Crystal, Symmetry, Case, measured, Method, Remark, Result
otherwise clean silicon(001)-2×1 with one germanium atom in the nearest like top site not bonded to the site, -, "reaction H* + H* → H2(g) (recombinative desorption) at neighbouring atoms of two dimers in one row (Si-H and Si-H), cell cross-section 2.36 nm² parallel to the surface", -, transition-state theory on HSE06-D3(BJ)//r2SCAN+rVV10, r2SCAN+rVV10 missed its lab check on barriers; a bare dimer is flat rather than buckled in some state, log10[k(400 °C)/s⁻¹] -2.3; log10[k(600 °C)/s⁻¹] 1.5; log10[k(800 °C)/s⁻¹] 3.8; log10[k(1000 °C)/s⁻¹] 5.5
CF3CHO adsorbed on the Ir(211) surface, -, -, -, rev-vdW-DF2, -, ΔZPE of adsorption 0.03 eV; sum of net atomic Bader charges over the adsorbate -0.56 e; work function change upon adsorption at one adsorbate per 1.09 nm² 0.30 eV; highest-frequency harmonic mode of the adsorbate 2853 cm⁻¹
bromine adatom on a clean ruthenium (0001) surface, -, 0.99 adsorbates per nm², -, rev-vdW-DF2, the same calculation in r2SCAN+rVV10 missed its lab check, "energy of adsorption, negative when adsorption is favorable -3.79 eV; adsorption energy per half Br2 molecule consumed, free Br2 as reference -2.55 eV"
BaPdAs2, #63, "crystal structure from r2SCAN, cell edges c, a, b in order of increasing length", -, HSE, -, average Fermi velocity 8.00 ×10⁵ m/s
"methylated a-SiO2 representing SiOCH, with surface densities of 2.8 nm⁻² for Si-CH3 and 1.4 nm⁻² for OH", -, "reaction MeSH → SMe* + H* (by S-H scission, opening one of the surface's Si-O bonds; MeSH = methanethiol), cell footprint 1.45 nm²", -, rev-vdW-DF2//r2SCAN+rVV10, not checked against measurements; one patch of a glass that a learned potential made; the slab may have a lower form, E(adsorbed products) − E(separated reactants) -0.11 eV
gas-phase reaction MoF4 + H2 → MoHF3 + HF, -, -, -, r2SCAN-D4//PBE0-D3(BJ), not checked against measurements, 298 K reaction enthalpy 76.5 kJ mol⁻¹
Ti, #194, "(0001)[1-100] shear loading, all other σij = 0", -, RPBE, "in r2SCAN the structure is unstable, or nearly so, even before it's strained; sensitive to the electronic smearing", shear stress based on instantaneous area at a shear strain γ of 18.4% 5.40 GPa; shear stress based on instantaneous area at a shear strain γ of 18.8% 5.37 GPa; shear stress based on instantaneous area at a shear strain γ of 19.2% 5.18 GPa; shear stress based on instantaneous area at a shear strain γ of 21% -0.53 GPa
bare W(110), -, "reaction HfCp(NMe2)3 → C11H22HfN3* + H* (by C-H scission; HfCp(NMe2)3 = (cyclopentadienyl)tris(dimethylamido)hafnium) at a full inhibitor layer of pyridine (bound by pyridine → C5H4N* + ½ H2; 4.7 per nm²), 1.48 nm² cell, gas at 10 Pa", -, transition-state theory on rev-vdW-DF2//r2SCAN+rVV10, "not checked against measurements; a product has no bond to the surface, and might desorb; assumes that the H is carried off; with estimated vibrations", "log₁₀ of the net reaction rate per surface site (s⁻¹) at 150 °C, side reactions ignored -34.9; log₁₀ of the net reaction rate per surface site (s⁻¹) at 250 °C, side reactions ignored -29.6; log₁₀ of the net reaction rate per surface site (s⁻¹) at 350 °C, side reactions ignored -26.0"
free pair of neutral boron and rhodium atoms, -, "lowest electronic state found, unrestricted calculation", -, scalar-relativistic Hartree-Fock, unlike r2SCAN's, number of spin-up minus spin-down electrons with the atoms 0.8 Å apart 2
the gas-phase dissociation MgCp2⁻ → MgCp + Cp⁻, -, -, -, ωB97M-V//ωB97X-D3(BJ), not checked against measurements; the ion is at best metastable, dissociation energy (T = 0 K) 1.32 eV
CuAu-ordered GaAlAs2, -, "substitutional Li on the Ga site, ordered phase of the alloy", -, HSE, -, minimum Li–As interatomic distance in charge state 0 2.41 Å; magnitude of the Li displacement from its lattice site for defect charge 0 0.01 Å; minimum Li–As interatomic distance in charge state -1 2.43 Å; magnitude of the Li displacement from its lattice site for defect charge -1 0.01 Å
"Si:Ge (Fd-3m, [Ge] = 2.3×10²⁰ cm⁻³, 0.463% of Si sites)", -, "neutral dopants in a periodic supercell, undoped r2SCAN lattice parameters, without SOC", -, LAK on r2SCAN geometries, not checked against measurements; the relaxation didn't fully converge, "ΔEV on doping (host-core aligned) 0.003 eV; Bloch spectral weight of the VB edge 100 %; Ge character of the VBM 0.8 %; change in CBM energy due to doping, with the host atom cores as reference 0.001 eV; spectral weight PKm(k) of the conduction band edge state 100 %; fraction of the conduction band edge state on germanium 0.5 %"
an isolated pair of neutral Rb and Tl atoms, -, "lowest electronic state found, relative to the separate atoms", -, scalar-relativistic Hartree-Fock, "not checked against measurements; lacks spin-orbit coupling, which matters here", pair interaction energy at an interatomic distance of 3 Å 0.445 eV
a-Al2O3 slab with 7.2 surface OH per nm², -, "reaction O-H* + MoOF4 → O-MoOF3* + HF at a full inhibitor layer of (dimethylamino)trimethylsilane (bound by SiMe3(NMe2) + H* → SiC3H9* + C2H7N; 2.7 per nm²), less one molecule per cell,, 1.11 nm² slab cell, gas phase at 10 Pa", -, transition-state theory on r2SCAN+rVV10, not checked against measurements; one patch of a glass that a learned potential made; the slab has a lower form; with estimated vibrations, "Arrhenius activation energy Ea with the adsorbed state as initial state, T = 400 °C 0.73 eV; log10(ν / s⁻¹) of the reaction out of the adsorbed state at 400 °C 13.2; log10 of the rate constant from the adsorbed state in s⁻¹ at 400 °C 7.8; log10(k_rev/s⁻¹) at 400 °C 3.3; −kB d ln k_des/d(1/T) of the gaseous product at 400 °C 0.97 eV; log10 A (s⁻¹) for desorption of the gaseous product at 400 °C 14.2"
a-HfO2 slab with 6.7 surface OH per nm², -, "reaction O-H* + Hf(OtBu)4 → O-Hf(OtBu)3* + tBuOH (Hf(OtBu)4 = tetrakis(tert-butoxo)hafnium) at a full inhibitor layer of trimethoxy(propyl)silane (bound by Si(nPr)(OMe)3 + H* → SiC5H13O2* + CH4O; 2.5 per nm²), cell footprint 1.19 nm²", -, rev-vdW-DF2//r2SCAN+rVV10, "not checked against measurements; from a constrained structure, not a true saddle; one patch of a glass that a learned potential made", "transition-state energy referenced to the reactants at infinite separation 4.02 eV; change in transition-state energy due to the inhibitor (inhibited − uninhibited, most favorable site on each) 5.52 eV"
W(001)/orthorhombic Hf0.5Zr0.5O2/W(001) stack with 6.0 extra O atoms per nm², -, "O atom (bonded to 1 Al at 1.80 Å, 1 W at 2.01 Å and 1 Zr at 2.20 Å; bonded to the added Al; 1.9 Å into the orthorhombic Hf0.5Zr0.5O2 from the electrode's outer plane that the polarization points towards) at Al on Zr's site (3.1 Å into the orthorhombic Hf0.5Zr0.5O2 from the electrode's outer plane that the polarization points towards) in a stack", -, PBEsol ΔSCF on r2SCAN geometries, "atoms' shifts narrowly missed their lab check; one small model of the interface; the stack has a lower, rebuilt form; the shift's zero is unsure by a few tenths of an eV", core-level O 1s binding-energy shift (relative to the mean line 3 to 5.5 Å from the metal in the orthorhombic Hf0.5Zr0.5O2 without the defect) -0.44 eV; initial-state part of the O 1s shift (relative to the mean line 3 to 5.5 Å from the metal in the orthorhombic Hf0.5Zr0.5O2 without the defect) -0.19 eV; final-state (screening) part of the O 1s shift (relative to the mean line 3 to 5.5 Å from the metal in the orthorhombic Hf0.5Zr0.5O2 without the defect) -0.25 eV
the aqueous cleavage of the Si-O bond of Si(OH)3-OCH3 (a cluster model of deposited SiO2) by OH⁻, -, "3 further explicit waters, etchant at 1 mol/L, associative path", -, PBE0-D3(BJ)/SMD//B3LYP-D4, this method missed its lab check, "overall free-energy barrier ΔG‡ (25 °C, largest climb from the reactants or any earlier minimum) 51.9 kJ mol⁻¹; log10 of the reaction rate per bond in 1/s from the Eyring equation at 25 °C with 1 M etchant 3.7"
hydrogenated amorphous SiC with 42 atomic percent hydrogen (simulated as Si40C44H60), -, "reaction Si-C + NH3 → Si-NH2 + H-C of one molecule with one Si-C bond, at one 1.91 Å bond picked for a low transition state and for a low product, with the attacked Si bonded to 1 H and 3 C, and the leaving C to 1 H and 3 Si at angles of 101°, 103° and 131° to the bond", -, r2SCAN+rVV10, this method missed its lab check on reaction energies; the glass is a bond-switching model, "energy change on reaction, starting from the free gas and the gas-free glass (negative when favoured) -1.15 eV"
aqueous cleavage of the Si-Si bond of SiH2-SiH2 in the ring SiH2(SiH2)3 (a cluster model of amorphous silicon) by water, -, "in neat water with 3 additional explicit waters, direct route without adduct formation", -, r2SCAN-D4/SMD//B3LYP-D4, this method missed its lab check, "overall free-energy barrier ΔG‡ (25 °C, largest climb from the reactants or any earlier minimum) 89.1 kJ mol⁻¹; log10 of the pseudo-first-order Eyring rate constant per bond in s⁻¹ at 25 °C in pure water -2.8"
Zn in place of one Si atom in the top plane of the Si-terminated PtSi(011) surface, -, axes b < a < c, -, BEEF-vdW on rescaled rev-vdW-DF2 geometries, the same calculation in rev-vdW-DF2 missed its lab check on pure metals, Zn_Si defect formation energy with chemical potentials from solid Zn and solid Si -0.27 eV; energy change on moving the impurity to this site from an equivalent site 5.1 Å below the surface -0.13 eV
surface decomposition of SiCl2F* to SiClF* + Cl* on the Si termination of NiSi2(111), -, -, -, r2SCAN+rVV10//rev-vdW-DF2, not checked against measurements, ΔEr (each adsorbed species calculated separately) 0.22 eV
"Hf0.5Zr0.5O2:Gd,Ce (P21/c monoclinic), Gd on 6.25% and Ce on 3.12% of cation sites, compensating vacancies on 1.56% of O sites", -, "cell and ions relaxed to zero stress, single Zr15Hf14Gd2CeO63 SQS cell", -, r2SCAN+rVV10, -, "Z*(Gd), mean 3.95 e; Z*(Hf), mean 5.16 e; Z*(Zr), mean 5.25 e; Z*(Ce), mean 5.33 e; Z*(O), mean -2.61 e"
F_Ni defect 0.5 Å beneath the Ni/Si-terminated (111) surface of NiSi, -, "b < a < c setting, F relaxes off-site", -, r2SCAN+rVV10 on rescaled rev-vdW-DF2 geometries, "the same calculation in rev-vdW-DF2 missed its lab check on pure metals; a host atom moved far off its site; metastable, as the impurity lies lower away from the site", "E_sub (F from HF(g) − ½ H2(g), Ni to FM bulk Ni) 0.11 eV; energy change on moving the impurity to this site from an equivalent site 4.0 Å below the surface -3.15 eV"
IrSi(201) surface, #62, "outer planes as cut: Si/Si/Ir/IrSi at depths of 0.0/0.4/0.7/0.9 Å, axes: 5.6 × 3.3 × 6.3 Å", IrSi (Pnma): work function = 5.08 eV (photoemission in UHV), rev-vdW-DF2, not checked against measurements, vacuum work function 4.91 eV